Simulation summary

| Crystal | Symmetry | System | measured | Theory | Remark | Calculated E_gap [eV] |
|---|---|---|---|---|---|---|
| GaInCu2Se4 | No. 82 | - | - | PBEsol | - | 1.17 |
| WSSe | No. 156 | ε_biax = +0.75% in the (0001) plane | WSSe (R3m): optical gap = 1.84 eV (film, 1 layer, photoluminescence band centre) | optB88-vdW | - | 0.58 |
| NaBaHgBi | F-43m | +1% biaxial strain in the (111) plane | - | QSGW | - | 1.29 |
| Mn3PbGe2 | P6/mmm | - | - | HSE03 | - | 0.00 |
| dialuminum tritelluride (Al2Te3) | No. 109 | under uniaxial strain of +1.2% in the [110] direction | unstrained Al2Te3 (phase not stated): band gap = 2.4 eV | revPBE0 | - | 3.14 |
| diarsenic triselenide (As2Se3) | - | sheet, strained +2.4% along both in-plane axes | - | PBEsol | - | 0.56 |
| Ga4AuAgLa2 | No. 38 | - | - | HSE06 | - | 0.00 |
| CuNiRh4 | No. 156 | ε = -2.4% along [0001], all other strain components zero | - | PBEsol | - | 0.00 |
| ordered GaP0.875Sb0.125 | No. 121 | ε_biax = +1.6% in the (001) plane | - | HSE06 | - | 1.80 |
| Zn3BeSeTe3 | No. 38 | - | - | WC | - | 1.10 |
| Fe2UGe2 | No. 139 | under uniaxial strain of +2% in the [001] direction | unstrained Fe2UGe2 (ThCr2Si2 type, I4/mmm): band gap = 0 eV (a metal, no gap) | optPBE-vdW | - | 0.00 |
| HgCu2SiSSe3 | No. 8 | - | - | PBEsol | doubtful: the gap is so narrow that the bands may be crossed or inverted | 0.13 |
| MgHf4N2S | No. 187 | - | - | LDA | - | 0.00 |
| ZrLa2MgO6 | No. 148 | - | - | PBEsol | - | 4.25 |
| Hg2MgTe3 | No. 36 | - | - | OFR2 | - | 0.47 |
| TaPd | P4/nmm | - | - | MN12-SX | - | 0.00 |
| Ag2NiGeSe4 | I-4 | spins alternating (001) planes | - | HISS | doubtful | 1.62 |
| Mo4Ru5Ag | C2/m | - | - | HSE06 | - | 0.00 |
| Mo14NbCu | No. 65 | - | - | WC | - | 0.00 |
| NaCoRhF6 | P312 | - | - | rSCAN | - | 1.54 |
| AlY3Te6 | No. 148 | under 2 GPa pressure | - | PBEsol | - | 0.00 |
| Sn3Pt2IrRu3Ti3 | No. 44 | under uniaxial strain of +2.25% in the [100] direction | - | HSEsol | - | 0.00 |
| tantalum monophosphide (TaP) | No. 109 | under uniaxial strain of +1.6% in the [110] direction | unstrained TaP (I41md): band gap = 0 eV (metallic, no gap) | HSE06 | - | 0.00 |
| lanthanum yttriate (LaYO3) | No. 148 | under 3 GPa pressure | - | DD-r2SCANH | - | 6.37 |
| LiNCO | R-3 | - | - | rev-vdW-DF2 | - | 4.87 |
| NiMo2W | No. 166 | constrained to the NbMo2Ni lattice | - | HSEsol | - | 0.00 |
| elemental fluorine (F) | No. 69 | under 4 GPa pressure | - | HSE06+D3 | - | 5.42 |
| β-SnS | Cmcm | -2% biaxial strain in the (010) plane | unstrained SnS (Pnma): band gap = 1.01 eV (powder, diffuse reflectance spectroscopy) | mBJ | - | 0.31 |
| Ni3Sn-type InTi3 | - | ε_biax = -0.5% in the (0001) plane | - | r2SCAN | - | 0.00 |
| SnHgK2S2Te2 | No. 42 | - | - | r2SCAN | doubtful: the gap is so narrow that the bands may be crossed or inverted | 0.14 |
| Zn5Pd2Ba | No. 71 | constrained to the BaPd2Al5 lattice | - | PBEsol | - | 0.00 |
| GaKTe2 | No. 122 | - | - | HSE06 | - | 2.12 |